First-principles data

When Ru3Pd3Al2Ga4 (C2/m) is calculated with GGA-PBEsol, the volume per atom is 13.7 A^3/atom. When tetragonal Fe₂AlB₂ (P4/mbm, #127) is calculated with r²SCAN, the volume per atom is 8.8 A^3/atom. In the lab, Fe2AlB2 (Cmmm) shows a volume of 9.28 Å³/atom (diffraction). We ran GGA-PBEsol on tetragonal TiTaNb₂N₄ (P4mm, #99) and found that its volume per atom is 10.2 A^3/atom. When monoclinic Pt₃Ge (C2/m, #12) is calculated with r²SCAN, the volume per atom is 15.4 A^3/atom. We ran r²SCAN on tetragonal KAgSe (P4/nmm, #129) and found that its volume per atom is 25.9 A^3/atom. As measured, it has a volume of 25.84 Å³/atom (diffraction). When CoSb2-type iridium dinitride is calculated with GGA-PBEsol, the volume per atom is 9.0 A^3/atom. When tetragonal K₂CdGeO₄ (I4̄, #82) is calculated with r²SCAN, the volume per atom is 16.6 A^3/atom. When monoclinic IrPtGe₂ (P2₁/m, #11) is calculated with PET-MAD-S 1.6 (machine-learned potential), the volume per atom is 16.2 A^3/atom. We ran r²SCAN on Sr3SiS (Imma) and found that its volume per atom is 34.3 A^3/atom. When MgZnAgF5 (Cmc21) is calculated with r²SCAN, the volume per atom is 12.6 A^3/atom. When InScO2 (Ima2) is calculated with HSE, the volume per atom is 17.0 A^3/atom. When tetragonal V₄CoNi₄ (I4/mmm, #139) is calculated with r²SCAN, the volume per atom is 11.5 A^3/atom. When trigonal PdTl₂F₆ (P3̄m1, #164) is calculated with r2SCAN+SOC, the volume per atom is 15.9 A^3/atom. We ran rMS-RPBEl on HgZnS2 (I-42d) and found that its volume per atom is 23.1 A^3/atom. When orthorhombic Zn₂BiSbN₄ (Pmn2₁, #31) is calculated with HSE, the volume per atom is 14.6 A^3/atom. We ran PET-MAD-S 1.6 (machine-learned potential) on Pt2AgZn2 (P4/mbm) and found that its volume per atom is 15.5 A^3/atom.